Computed values

According to r²SCAN+rVV10, a Sb dopant on a Cu site in Cu2SiS3 [Cmc21] (1 in 12) has a substitutional energy of 3.09 eV.

According to r2SCAN, NiAgCu4Al2(11-20) [R3m] (4.1 Å film) has a surface formation energy of 1.43 J m⁻².

According to r²SCAN+rVV10, Mg2Ge2Se3Te3 [Cm] (remark: doubtful: it includes the strain energy of another functional's geometry) has a formation energy from the elements of -0.43 eV per atom.

At the PBEsol level, Au3Ag4(010) [Immm] (10.2 Å film) shows a surface formation energy of 1.17 J m⁻².

According to HSE12, a thin (100)-oriented layer of Sr2NiO3Cl (about 8 Å thick, with Mn for the outermost Ni) has a magnetization M of 0.36 μ_B/atom.

At the PET-OMat-S (machine-learned potential) level, Sr2Pd3ZnGa4 [P-4m2] shows an average volume per atom of 20.7 Å3/atom.

At the LDA level, TiMo4(0001) [R-3m] (18.1 Å film) shows an average DOS within approximately ±0.2 eV of the Fermi level of 0.663 states/eV per atom.

According to r²SCAN+D4, CdAl4P4S [Cm] (remark: doubtful) has an electron effective mass m* of 0.35 m_0.

According to PET-OMat-S (machine-learned potential), FeIrPt6 [I4/mmm] (remark: without LO-TO splitting) has a highest phonon wavenumber at q = 0 (without LO–TO splitting) of 209 cm-1.

At the AM05 level, Fe substituting for Ni (next to 3 Ge and 3 Si) in Pt4Ni4Ge5Si3 [Cm] (1 in 8) shows an average DOS within approximately ±0.4 eV of the Fermi level of 0.329 states/eV per atom.

According to HSE06, an As dopant on a N site (site 2 of 4) in AlB3N4 [R3m] (6.25% As) has a calculated largest gap near E_F of 2.731 eV and a calculated energy gap between occupied and unoccupied states of 2.731 eV.

At the r2SCAN level, the (110) surface of VTiSi4 [F222] (6.0 Å film) shows a work function of 4.33 eV.

According to HSE06, the (010) surface of Sc2Te3 [Immm] (14.4 Å film) has a mean nearest-neighbor separation of 2.859 Å, a slab thickness between the outermost nuclei of 12.67 Å and a smallest interatomic separation of 2.778 Å.

At the HSE06 level, YHg3(0001) [P63/mmc] (9.7 Å film) shows a calculated bandgap energy of 0.00 eV. As measured, bulk YHg3 (P63/mmc) has a band gap of 0 eV (a metal, no gap).

At the r2SCAN level, a Bi dopant on a W site in WGe2 [I4/mmm] (1 in 9) shows a substitutional energy of 4.72 eV.

At the WC level, PtAu3(110) [Pmmm] (11.6 Å film) (remark: doubtful: it includes the strain energy of another functional's geometry) shows a surface formation energy of 1.16 J m⁻².

According to r2SCAN, Zr4NiS8 [C2/m] has an average DOS within approximately ±0.4 eV of the Fermi level of 0.335 states/eV per atom.

At the LDA level, a Br dopant on a S site in V5S4 [I4/m] (1 in 12) shows an average DOS within approximately ±0.4 eV of the Fermi level of 0.695 states/eV per atom.

At the HSE06 level, HT-TiPtGe(010) [Pnma] (5.8 Å film) shows a work function of 4.57 eV.

At the MS0 level, Ba2VO4 [I4/mmm] (remark: doubtful: it includes the strain energy of another functional's geometry) shows a formation energy from the elements of -2.95 eV per atom.

At the SCAN+rVV10 level, MnAlSi(010) [Pnma] (9.1 Å film) (remark: doubtful: the run may have ended in a false, metastable or unconverged electronic or spin state) shows a work function of 4.58 eV.

At the PBEsol level, RuRh2NiAl4 [P4mm] shows a bulk modulus B of 203 GPa.

At the PBEsol level, a neutral Ru vacancy (next to 12 Ru) in Ru2Rh [P-3m1] (54-atom cell, Rh-rich) (remark: doubtful) shows a ΔE_f of 2.90 eV.

At the N12 level, Y2RhAl4Ge2 [I4/mmm] shows an average DOS within approximately ±0.2 eV of the Fermi level of 0.295 states/eV per atom.